Computed values

According to DFT-PBEsol, Cd4SSeTe2 (I-42m) has a C13 of 41.73 GPa, a C33 of 58.65 GPa, a C44 of 20.15 GPa, a Hill-averaged Poisson ratio of 0.360, a longitudinal sound velocity vl (polycrystalline) of 3.466 km/s and a S-wave velocity of the polycrystalline material of 1.622 km/s.
According to DFT-PBEsol, MgAuPd2 (P4/mmm) has a C13 of 135.2 GPa, a C33 of 187.8 GPa, a C44 of 84.67 GPa, a Hill-averaged Poisson ratio of 0.339, a longitudinal sound velocity vl (polycrystalline) of 4.346 km/s and a S-wave velocity of the polycrystalline material of 2.145 km/s.
At the DFT-PBEsol level, MoPt2Ag (P4/mmm) shows a C13 of 170.1 GPa, a C33 of 306.0 GPa, a C44 of 97.83 GPa, an orientationally averaged unscreened plasma frequency of 5.844 eV, an ab-plane unscreened plasma frequency of 6.073 eV and a Drude ħω_p (c-axis component) of 5.357 eV.
At the vdW-DF level, IrPd (P4/mmm) shows a C13 of 173.1 GPa, a C33 of 271.6 GPa, a C44 of 115.3 GPa, an orientationally averaged unscreened plasma frequency of 7.102 eV, an ab-plane unscreened plasma frequency of 7.293 eV and a Drude ħω_p (c-axis component) of 6.703 eV.
At the DFT-PBEsol level, Rh2Cu3 (R-3m) shows a C13 of 120.7 GPa, a C33 of 291.6 GPa, a C44 of 59.64 GPa, a highest spin magnetic moment among all atomic sites of 0.614 μB, an orientationally averaged unscreened plasma frequency of 4.254 eV and an ab-plane unscreened plasma frequency of 4.011 eV.
At the DFT-PBEsol level, RbLiCdO2 (P3m1) shows a C13 of 46.28 GPa, a C33 of 120.2 GPa, a C44 of 32.75 GPa, a Hill-averaged Poisson ratio of 0.290, a longitudinal sound velocity vl (polycrystalline) of 4.458 km/s and a S-wave velocity of the polycrystalline material of 2.426 km/s.
At the DFT-PBEsol level, ordered Ba0.5Sr0.5Te (R3m) shows a C13 of 21.16 GPa, a C33 of 67.48 GPa, a C44 of 21.91 GPa, a Hill-averaged Poisson ratio of 0.274, a longitudinal sound velocity vl (polycrystalline) of 3.321 km/s and a S-wave velocity of the polycrystalline material of 1.852 km/s.
According to DFT-PBEsol, LiIn3P2Se2 (P-4m2) has a C13 of 34.67 GPa, a C33 of 55.85 GPa, a C44 of 23.04 GPa, a Hill-averaged Poisson ratio of 0.305, a longitudinal sound velocity vl (polycrystalline) of 3.969 km/s and a S-wave velocity of the polycrystalline material of 2.100 km/s.
According to DFT-PBEsol, SrZrO2S (P4mm) has a C13 of 74.27 GPa, a C33 of 88.90 GPa, a C44 of 30.21 GPa, a Hill-averaged Poisson ratio of 0.312, a longitudinal sound velocity vl (polycrystalline) of 5.736 km/s and a S-wave velocity of the polycrystalline material of 2.997 km/s.
At the DFT-PBEsol level, CsZnAs (P-6m2) shows a C13 of 8.62 GPa, a C33 of 52.04 GPa, a C44 of 13.69 GPa, a Hill-averaged Poisson ratio of 0.233, a longitudinal sound velocity vl (polycrystalline) of 3.497 km/s and a S-wave velocity of the polycrystalline material of 2.064 km/s.
According to DFT-r2SCAN, Ga4C2SSe (I-4) has a C13 of 81.53 GPa, a C33 of 165.7 GPa, a C44 of 91.46 GPa, a longitudinal sound velocity vl (polycrystalline) of 6.180 km/s, a S-wave velocity of the polycrystalline material of 3.594 km/s and a Debye temperature from elastic constants of 467.1 K.
According to DFT-PBEsol, BaBeSbH (P3m1) has a C13 of 27.61 GPa, a C33 of 77.42 GPa, a C44 of 42.41 GPa, a Hill-averaged Poisson ratio of 0.191, a longitudinal sound velocity vl (polycrystalline) of 4.339 km/s and a S-wave velocity of the polycrystalline material of 2.682 km/s.
According to DFT-HSE06, FeCo2NiN (P4/mmm) has a C13 of 70.92 GPa, a C33 of 379.4 GPa, a C44 of 59.75 GPa, a highest spin magnetic moment among all atomic sites of 3.216 μB, a Hill-averaged Poisson ratio of 0.308 and a longitudinal sound velocity vl (polycrystalline) of 6.152 km/s.
At the DFT-PBEsol level, GaMg2Ge (R3m) shows a C13 of 35.44 GPa, a C33 of 62.63 GPa, a C44 of 10.54 GPa, an orientationally averaged unscreened plasma frequency of 6.020 eV, an ab-plane unscreened plasma frequency of 5.012 eV and a Drude ħω_p (c-axis component) of 7.648 eV.
According to DFT-PBEsol, RuRhGa2 (P4/mmm) has a C13 of 160.8 GPa, a C33 of 342.0 GPa, a C44 of 105.9 GPa, an orientationally averaged unscreened plasma frequency of 5.744 eV, an ab-plane unscreened plasma frequency of 5.848 eV and a Drude ħω_p (c-axis component) of 5.530 eV.
According to HISS, CsMg4PAs2 (P4/mmm) has a C13 of 9.71 GPa, a C33 of 44.35 GPa, a C44 of 10.37 GPa, a Hill-averaged Poisson ratio of 0.226, a longitudinal sound velocity vl (polycrystalline) of 4.214 km/s and a S-wave velocity of the polycrystalline material of 2.509 km/s.
At the DFT-PBEsol level, Hf2N2Se (P6_3/mmc) shows a C13 of 101.2 GPa, a C33 of 274.4 GPa, a C44 of 86.58 GPa, a Hill-averaged Poisson ratio of 0.302, a longitudinal sound velocity vl (polycrystalline) of 5.134 km/s and a S-wave velocity of the polycrystalline material of 2.736 km/s.
At the DFT-PBEsol level, strontium carbonate (SrCO3) (R3m) shows a C13 of 31.81 GPa, a C33 of 52.96 GPa, a C44 of 22.52 GPa, a Hill-averaged Poisson ratio of 0.262, a longitudinal sound velocity vl (polycrystalline) of 5.039 km/s and a S-wave velocity of the polycrystalline material of 2.861 km/s. When SrCO3 (Pnma) is measured, the longitudinal speed of sound is 5.3 km/s (isotropic average from Brillouin elastic constants) and the transverse speed of sound is 2.8 km/s (isotropic average from Brillouin elastic constants).
According to DFT-PBEsol, CsIF (I4/mmm) has a C13 of 14.29 GPa, a C33 of 61.33 GPa, a C44 of 3.75 GPa, a Hill-averaged Poisson ratio of 0.336, a longitudinal sound velocity vl (polycrystalline) of 2.446 km/s and a S-wave velocity of the polycrystalline material of 1.215 km/s.
At the DFT-PBEsol level, SrCu3O4 (P4/mmm) shows a C13 of 30.54 GPa, a C33 of 72.45 GPa, a C44 of 18.01 GPa, a highest spin magnetic moment among all atomic sites of 0.362 μB, a Hill-averaged Poisson ratio of 0.312 and a longitudinal sound velocity vl (polycrystalline) of 5.220 km/s.
According to DFT-PBEsol, La2IrTe (R-3m) has a C13 of 54.14 GPa, a C33 of 106.6 GPa, a C44 of 37.09 GPa, a Hill-averaged Poisson ratio of 0.310, a longitudinal sound velocity vl (polycrystalline) of 3.618 km/s and a S-wave velocity of the polycrystalline material of 1.897 km/s.
At the DFT-PBEsol level, Ba4H4IBr3 (I4mm) shows a C13 of 23.71 GPa, a C33 of 37.71 GPa, a C44 of 17.05 GPa, a Hill-averaged Poisson ratio of 0.280, a longitudinal sound velocity vl (polycrystalline) of 3.267 km/s and a S-wave velocity of the polycrystalline material of 1.804 km/s.
According to rVV10, MgSiS3 (R-3) has a C13 of 38.14 GPa, a C33 of 133.7 GPa, a C44 of 31.98 GPa and a Hill-averaged Poisson ratio of 0.279.
At the DFT-PBEsol level, Sr2CN2O (R-3m) shows a C13 of 54.32 GPa, a C33 of 161.8 GPa, a C44 of 9.07 GPa, a Hill-averaged Poisson ratio of 0.379, a longitudinal sound velocity vl (polycrystalline) of 5.131 km/s and a S-wave velocity of the polycrystalline material of 2.267 km/s.